silver aluminium diselenide (space group P-4m2), ε_biax = -1.2% in the (001) plane | TASK | theoretical bandgap energy: 2.4 eV [measured: unstrained AgAlSe2 (I-42d): band gap = 2.55 eV]
ordered Sr0.5Ca0.5I2 (space group P2/m), (100)-plane biaxial strain: +2%, cell clamped out of plane | LDA | theoretical bandgap energy: 3.5 eV
thallium vanadium sulfide (space group I-43m) | r²SCAN | theoretical bandgap energy: 2.2 eV [measured: band gap = 1.76 eV (cubic, photoconductivity)]
cubic zirconium(IV) oxide | DD-RSH-CAM | theoretical bandgap energy: 6.0 eV [measured: band gap = 5.8 eV (cubic fluorite, indirect)]